Computed values

We ran r2SCAN+D3(BJ) on rhombohedral ClH₂Lu (R3̄m) and found that its ΔHf is -1.40 eV per atom.

When rhombohedral Al₄GaP₄Sb (R3m) is calculated with DFT-LDA, the ΔHf is -0.45 eV per atom.

When cubic AlCl₆LiTl₂ (Fm3̄m) is calculated with DFT (PBEsol), the ΔHf is -1.41 eV per atom.

We ran PET-OMat-S (machine-learned potential) on hexagonal B₂BaIr₃ (P6/mmm) and found that its ΔHf is -0.32 eV per atom.

When tetragonal Ag₂O₂Sr (I4₁/amd) is calculated with r2SCAN+D4, the ΔHf is -1.30 eV per atom.

When trigonal Mg₅P₄Sr (P3̄m1) is calculated with DFT-LDA, the ΔHf is -0.84 eV per atom.

When Mg5CdO6 (Amm2) is calculated with DFT (PBEsol), the ΔHf is -2.43 eV per atom.

We ran DFT (PBEsol) on Mg4TaPN6 (Cm) and found that its ΔHf is -1.05 eV per atom.

We ran DFT-LDA on rhombohedral Au₃RbSi (R3m) and found that its ΔHf is -0.23 eV per atom.

When Zn2TiO4 (Pbam) is calculated with r2SCAN meta-GGA (remark: doubtful: two programs disagree under PBEsol), the ΔHf is -2.31 eV per atom. Measurements on Zn2TiO4 (alloy, Fd-3m) find a formation enthalpy of -1652 kJ/mol, or -2.446 eV/atom (298.15 K, critical compilation of thermochemical measurements).

When orthorhombic LuO₄Sb (Cmmm) is calculated with DFT (PBEsol), the ΔHf is -2.42 eV per atom.

When rhombohedral N₂TiZr (R3̄m) is calculated with OFR2, the ΔHf is -1.94 eV per atom.

When orthorhombic C₄HfNb₂Ta (Cmmm) is calculated with HSE06 hybrid DFT, the ΔHf is -0.82 eV per atom.

When tetragonal Fe₂NVZn (P4/mmm) is calculated with r2SCAN meta-GGA (remark: not the ground state), the ΔHf is -0.26 eV per atom.

We ran r2SCAN+D3(BJ) on rhombohedral H₄SY₂ (R3̄m) and found that its ΔHf is -1.26 eV per atom.

We ran r2SCAN+D3(BJ) on Mg2GaSi (Amm2) (remark: doubtful: it includes the strain energy of another functional's geometry) and found that its ΔHf is -0.13 eV per atom.

We ran AM05 on rhombohedral CZr₃ (R3̄c) and found that its ΔHf is -0.42 eV per atom.

When monoclinic Al₂As₃GaInSb (Cm) is calculated with PET-OMat-S (machine-learned potential), the ΔHf is -0.28 eV per atom.

We ran MS2 on hexagonal Ga₃LaRu₂ (P6/mmm) and found that its ΔHf is -0.45 eV per atom.

We ran r2SCAN meta-GGA on orthorhombic Re₂S₂SeTe (Imm2) and found that its ΔHf is -0.51 eV per atom.

When orthorhombic Al₂BaSe₄ (Cccm) is calculated with DFT (PBEsol), the ΔHf is -1.29 eV per atom.

We ran vdW-DF-cx on rhombohedral CrMo₂NbO₆ (R3) (remark: doubtful: it includes the strain energy of another functional's geometry) and found that its ΔHf is -1.99 eV per atom.

We ran r2SCAN meta-GGA on rhombohedral MgPb₅Te₇Zn (R3m) and found that its ΔHf is -0.43 eV per atom.

We ran optPBE-vdW on tetragonal CGa₂Ti₆ (P4/mmm) and found that its ΔHf is -0.49 eV per atom.

When tetragonal InLaN (P4/nmm) is calculated with MACE-MPA-0 (machine-learned potential), the ΔHf is -0.74 eV per atom.

We ran PET-OMat-S (machine-learned potential) on Mg4PtAu3Ga2 (C2) and found that its ΔHf is -0.52 eV per atom.

When monoclinic Al₃In₅P₈ (Cm) is calculated with r2SCAN+SOC (remark: doubtful: it includes the strain energy of another functional's geometry), the ΔHf is -0.50 eV per atom.

We ran MS-B86bl on rhombohedral Ge₅PbSn₂ (R3m) (remark: doubtful: it includes the strain energy of another functional's geometry) and found that its ΔHf is 0.14 eV per atom.

We ran SCAN on monoclinic Pb₄SSe₂Te (P2/m) (remark: doubtful: it includes the strain energy of another functional's geometry) and found that its ΔHf is -0.53 eV per atom.

We ran HSE06 hybrid DFT on HfIn3N4 (Pm-3m) and found that its ΔHf is -0.07 eV per atom.

We ran rev-vdW-DF2 on La4Au2Zn3Ag3 (Fmm2) (remark: doubtful: it includes the strain energy of another functional's geometry) and found that its ΔHf is -0.51 eV per atom.

We ran r2SCAN+D3(BJ)-ATM on tetragonal Mg₃Pt₄Zn (I4/mmm) and found that its ΔHf is -0.86 eV per atom.